Simulation summary

| Formula | Space group | Case | measured | Theory | Result |
|---|---|---|---|---|---|
| Cd₂Zn₂STe₃ | Amm2, orthorhombic | - | - | r2SCAN | atomic volume 29 A^3/atom |
| delafossite PdCoO₂ | - | under 5 GPa | PdCoO2 (delafossite, R-3m) at ambient pressure: band gap = 0 eV (metallic, no gap) | TM | calculated E_g 0.0 eV |